First-principles data

Q: What does r2SCANh give for Rb$_{16}$Li$_{8}$TlAl$_{7}$H$_{48}$ [C2/m]?
A: The theoretical energy gap including spin-orbit interaction is 2.88 eV, the ρ is 2.62 g cm⁻³ and the E$_{compound}$ − E$_{competing}$ phases is 23 meV per atom.

Task: estimate the r2SCAN result for Mo$_{3}$PdPtN [P2$_{1}$3].
Answer: incompressibility 299 GPa

Q: What does r2SCAN+U give for the (112) surface of Mg8V5O16 [P1]?
A: The E$_{ads}$ (CO, metal/metalloid ion site) is -0.75 eV.

Q: What does r2SCAN+U+rVV10 give for CuMg2V2O8 [P21/c]?
A: The ρ is 3.99 g cm⁻³ and the E$_{compound}$ − E$_{competing}$ phases is 0 meV per atom.

Q: What does r2SCAN give for the (001) surface of Gd$_{2}$Al$_{3}$ [Fdd2]?
A: The surface energy γ is 1.30 J m-2.

Task: estimate the r2SCAN result for Pd$_{48}$AsP$_{15}$ [Cm].
Answer: formation enthalpy -0.50 eV atom⁻¹

Task: estimate the r2SCAN result for the (11$\bar{2}$3) surface of Sr$_{3}$Co$_{2}$O$_{6}$ [R$\bar{3}$c].
Answer: workfunction 4.26 eV

Q: What does r2SCAN give for the point defect V$_{\mathrm{Zr}}^{0}$ in Zr$_{4}$InGe$_{7}$ [Pmm2] (Zr-rich)?
A: The ΔE$_{f}$ is 2.03 eV.

Q: What does r2SCAN give for YTi4N5 [I4/m]?
A: The incompressibility is 248 GPa.

Q: What does r2SCAN+rVV10 give for the (10-10) surface of La2I3Cl3 [P-6]?
A: The E$_{vac}$ − E$_{CBM}$ (semilocal DFT) is 3.94 eV and the semilocal IP is 7.05 eV.

Q: What does RPBE give for the (110) surface of Zr2TcIn [Fm-3m]?
A: The ΔE$_{ads}$ of undissociated N$_{2}$ at the RPBE level is -1.36 eV.

Q: What does r2SCAN+U with independent particles and HSE06's gap, where absorption reaches 1 per μm give for manganese tellurite [Pnma] (gap: HSE06, wavelength: 589, thickness: 500) (remark: by direct transitions alone, 0.15 eV above the indirect gap)?
A: The threshold energy hν for an absorption coefficient of 1 per micron is 4.14 eV.

Task: estimate the r2SCAN result for yttrium indium oxide [P6$_{3}$cm].
Answer: O vacancy formation energy E$_{vac}$ at the surface 3.04 eV

Q: What does HSE06 give for scheelite lanthanum niobate?
A: The theoretical band gap is 5.87 eV.
In the lab, LaNbO4 (monoclinic fergusonite, C2/c) shows a band gap of 4.35 eV (powder, UV-vis diffuse reflectance).

Task: estimate the r2SCAN+rVV10 result for Mg$_{2}$HgS$_{3}$ [Fdd2].
Answer: elastic shear modulus 18 GPa and E-modulus 49 GPa

Task: estimate the r2SCAN result for LiLa$_{4}$AuO$_{8}$ [Cmmm].
Answer: average volume per atom 14.8 Å³ per atom
In the lab, it shows a volume of 14.80 Å³/atom (diffraction).